Simulation summary

ordered In0.4Ga0.6Sb in No. 44, -3.6% uniaxial strain along [100] by r2SCAN (remark: doubtful: the gap is so narrow that the bands may be crossed or inverted) => calculated minimum vertical band gap 0.030 eV; vs lab value: unstrained In0.4Ga0.6Sb (alloy, F-43m): band gap 0.4 eV (polycrystal, 300 K, electrical and optical)
sodium hydride in No. 225, -1.2% uniaxial strain along [001] by LDA => calculated minimum vertical band gap 4.391 eV
fergusonite lutetium tantalate in No. 15 by PBE0@PBE => calculated minimum vertical band gap 6.761 eV
rubidium antimonide in No. 194, on the lattice of K3Sb by HSE06@PBE => calculated minimum vertical band gap 1.001 eV; vs lab value: unstrained Rb3Sb (β, Fm-3m): band gap 1.0 eV
PdAs6H12O4 in No. 12 by HSEsol => calculated minimum vertical band gap 1.762 eV
Al2PAs in P3m1, +1.2% biaxial strain in the (0001) plane by LDA => calculated minimum vertical band gap 1.560 eV
sodium azide in No. 12, at 3 GPa by PBEsol => calculated minimum vertical band gap 4.608 eV
cubic perovskite STO by HSE06 => calculated minimum vertical band gap 3.611 eV; vs lab value: smallest direct gap 3.75 eV (cubic perovskite, Γ-Γ)
HgCdSTe in No. 3, +1.5% biaxial strain in the (100) plane by PBE => calculated minimum vertical band gap 0.435 eV
AlBN2 in No. 187 by r2SCAN => calculated minimum vertical band gap 2.911 eV
Hg2GeSe4 in No. 82, on the lattice of Hg2SnSe4 by LDA => calculated minimum vertical band gap 0.296 eV; vs lab value: unstrained Hg2GeSe4 (I-4): band gap 1.17 eV (powder, UV-vis diffuse reflectance)
Pb3CdCs4Br12 in No. 229, +2.4% biaxial strain in the (001) plane by HSE06@PBE => calculated minimum vertical band gap 3.019 eV